Calculated properties

* Ni3 Pb2 S2 [R-3m, rhombohedral]: AM05 cell volume per atom 17.2 Å³ per atom [lab value: volume 17.51 Å³/atom (diffraction)]
* Ge3Si [R-3m], neutral Si vacancy, 72-atom cell, Si-rich: GGA-PBE energy of formation 2.32 eV
* Rb2KAsCl3F3 [Fmm2]: SevenNet-l3i5+D3(BJ) (machine-learned potential) (remark: doubtful: the cell and its end members may not have kept one structure) Rb2KAsF6–Rb2KAsCl6 mixing energy (Fm-3m endmembers as reference) 7.326 meV/atom
* erlichmanite (OsS2): HSE calculated band gap 0.68 eV [lab value: optical gap 2.0 eV (298 K)]
* ordered H2Cd0.5Zn0.5O2 [P2/m, monoclinic]: r2SCAN+D3(BJ) conduction-band effective mass 0.34 m0
* Se4 Sn1 Ti1 [C2/m, monoclinic], two-dimensional (2D) nanosheet, 1-layer slab: PBE+D3(BJ) WF 5.71 eV
* Al3 Ni1 [P2_1/m, monoclinic], (010) surface, 8.6 Å slab: GGA-PBEsol average nearest-neighbor distance 2.442 angstrom, film thickness measured between the outermost atomic centers 7.287 angstrom, shortest interatomic distance d_min 2.322 angstrom
* Co2Cu2In3Al3 [Pm]: GGA-PBE theoretical density 6.741 g/cc, average nearest-neighbor distance 2.515 angstrom, lattice constant a 5.173 angstrom, cell parameter along the b axis 4.227 angstrom, length of lattice vector c 7.552 angstrom, β (conventional cell) 90.46 deg
* W3MoGeSi7 [Amm2]: GGA-PBE average DOS within approximately ±0.4 eV of the Fermi level 0.153 states/eV per atom
* Co1 Rh1 [R-3m, rhombohedral], (11-20) surface, 5.3 Å slab: GGA-PBE average nearest-neighbor distance 2.480 angstrom, film thickness measured between the outermost atomic centers 3.906 angstrom, shortest interatomic distance d_min 2.442 angstrom
* α-Al2O3 [R-3c, rhombohedral]: r²SCAN formation enthalpy -3.31 eV atom⁻¹ [lab value: formation enthalpy -1669.8 kJ/mol (α (corundum), 298 K)]
* beta-Ga2O3 [C2/m, monoclinic]: PW91 calculated band gap 2.19 eV [lab value: band gap 4.9 eV (bulk)]
* CsPbI2Br perovskite [P4/mmm, tetragonal]: LDA direction-averaged hole mass mh (harmonic mean) 0.139 m0
* ordered Ge0.5Si0.5O2 [I-4, tetragonal], (001) biaxial strain, ε∥ = +2.25%: HSE calculated largest spacing between adjacent energy levels near the Fermi level 6.477 eV, calculated gap between the highest occupied and lowest unoccupied levels 6.477 eV
* Ag1 K1 O4 Y2 [C2/m, monoclinic], (010) surface, 6.8 Å slab: GGA-PBEsol average nearest-neighbor distance 2.128 angstrom, film thickness measured between the outermost atomic centers 7.642 angstrom, shortest interatomic distance d_min 2.040 angstrom
* ordered Ga0.75Al0.25P0.25As0.75 [Pm, monoclinic], V_Al (q = 0) center, 32-atom supercell, referenced to the pure elements: PET-OMat-S+D3(BJ) (machine-learned potential) energy of formation 3.65 eV
* Li4AlGa3C4 [P-43m]: PET-OMAD-S (machine-learned potential) G_Hill 120.2 GPa, VRH Young's modulus 275.9 GPa, maximum zone-centre vibrational frequency of the computational cell 616.2 cm^-1, LiGaC–LiAlC mixing energy (F-43m endmembers as reference) 0.209 meV/atom, polycrystalline Poisson's ratio ν (Hill average) 0.148, longitudinal wave speed cL in a polycrystal 8.196 km/s
* C1 N2 Ti3 [C2/m, monoclinic], (100) surface, 4.5 Å slab: r²SCAN average DOS within approximately ±0.2 eV of the Fermi level 0.398 states/eV per atom
* ordered Tl3Ta0.5Nb0.5Se4 [P-43m, cubic]: r2SCAN+rVV10 (remark: doubtful: it includes the strain energy of another functional's geometry) Tl3NbSe4–Tl3TaSe4 mixing energy (I-43m endmembers as reference) 0.133 meV/atom
* CoAg [R-3m], (10-10) surface, 4.6 Å film: BLYP (remark: doubtful: it includes the strain energy of another functional's geometry) specific surface energy 0.69 J/m²
* Ga3 Pt2 [P-3m1, trigonal], V_Ga (q = 0) center (11-fold site), 30-site supercell: GGA-PBEsol average DOS within approximately ±0.4 eV of the Fermi level 0.270 states/eV per atom
* Al1 Zn1 [R-3m, rhombohedral]: optB86b-vdW (remark: doubtful: the k-mesh, or the interpolation on it, may be too coarse) average DOS within approximately ±0.4 eV of the Fermi level 0.320 states/eV per atom
* B2 FeCo [Pm-3m], (110) surface, 8.0 Å film: GGA-PBE WF 4.83 eV
* Ti1 W1 [Cmmm, orthorhombic], (010) surface, 6.8 Å slab: GGA-PBEsol average DOS within approximately ±0.2 eV of the Fermi level 1.540 states/eV per atom